Calculated properties

Compound	Symmetry	Case	Functional	Remark	Calculated band gap [eV]	measured
MgCd4Se2Te3	I-4m2	-	PBEsol	-	0.7	-
Y₂Bi₂Se₃Te₃	Cm	two-dimensional crystal, 2L	PBE0@PBE	-	1.2	-
wurtzite aluminum phosphide (112̄0)	-	thickness t = 3.9 Å	WC	-	2.2	bulk AlP (F-43m): band gap 2.45 eV (300 K)
ZrWTi₂C₄ (112̄0)	R3̄m	thickness t = 7.8 Å	PBEsol	-	0.0	-
BeTe	F-43m	(110) surface, 6.0 Å film	HSE06	-	1.8	bulk BeTe (F-43m): band gap 2.8 eV
zirconium molybdate	P3̄m1	-	PBE+D3(BJ)	-	3.1	-
SiGeC₁₄	Imm2	-	PBEsol	-	1.5	-
AgCuO₄ (1 1 0)	Imma	thickness t = 6.1 Å	PBE+D3(BJ)	-	0.0	-
cesium lithium chromate (1 1 0)	F4̄3m	thickness t = 11.6 Å	PBE0	doubtful	4.6	-
GaInO₃ (0001)	R3̄	thickness t = 18.8 Å	PBE0@PBE	-	4.0	bulk GaInO3 (β-Ga2O3 type, C2/m): band gap 3.3 eV (approximate)
skippenite (Bi2Se2Te)	R-3m	-	HSE06@PBE	-	1.0	Bi2Se2Te (alloy, R-3m): band gap 0.25 eV (ARPES at 10-80 K)
TiTaSi₄ (0 1 0)	P2₁/m	thickness t = 5.4 Å	PBE	-	0.0	-
chalcopyrite silver gallium sulfide (1 1 0)	I4̄2d	thickness t = 8.2 Å	PBE	-	1.7	bulk AgGaS2 (I-42d): band gap 2.7 eV (77 K, photoluminescence excitation)
gallium selenide	-	two-dimensional crystal	HSE06@PBE	-	3.0	-
MgCdZn4O6	Cm	-	HSE06@PBE	-	2.3	-
InAlPSb	R3m	(11-20) surface, 4.3 Å film	HSE06@PBE	-	2.3	-
rutile germanium dioxide (0 0 1)	P4₂/mnm	thickness t = 5.8 Å	r2SCAN	-	3.1	bulk GeO2 (rutile, P42/mnm): band gap 4.68 eV
Cd₂ZnTe₃ (1 1 0)	Cmc2₁	thickness t = 13.2 Å	PBEsol	-	1.4	-
W₃SSe₅	-	two-dimensional crystal	HSEsol	-	2.1	-
zirconium (1 1 1)	Fm3̄m	thickness t = 10.3 Å	PBE	-	0.0	bulk Zr (hexagonal, P63/mmc): band gap 0 eV (a metal, no gap)
tetragonal tungsten trioxide	P4/nmm	-	HSE06	-	1.7	WO3 (P21/c): band gap 2.6 eV (bulk)
HfSSe	P3m1	two-dimensional crystal, 1L	HSE06@PBE	-	1.5	-
α-thorium silicate (1 1 0)	-	thickness t = 7.6 Å	HSE06	-	5.7	-
α-quartz silica (0001)	P3₂21	thickness t = 9.2 Å	PBE	-	3.7	bulk SiO2 (hexagonal, P3121): band gap 8.9 eV (direct)
Fe₃Co₂Al (1 1 0)	P4/mmm	thickness t = 3.9 Å	r2SCAN	-	0.0	-
LaFe₂AsN (1 0 0)	Cmcm	thickness t = 5.8 Å	PBEsol	doubtful	0.0	-
Ti4CoAlN2	P-6m2	(11-20) surface, 5.9 Å film	PBEsol	-	0.0	-
HgZn₂SeTe₂ (1 0 0)	Imm2	thickness t = 6.4 Å	HSE06@PBE	-	2.0	-
In₂GaPAs₂ (112̄0)	P3m1	thickness t = 4.2 Å	PBEsol	-	1.6	-
Cr₂AsPS₈	-	two-dimensional crystal	PBE	-	0.4	-
InGaSe₂	Cm	-	HSE06@PBE	-	1.0	-
wurtzite aluminum nitride (101̄0)	P6₃mc	thickness t = 10.8 Å	HSE06@PBE	-	3.9	bulk AlN (wurtzite, P63mc): band gap 6.2 eV (300 K, direct)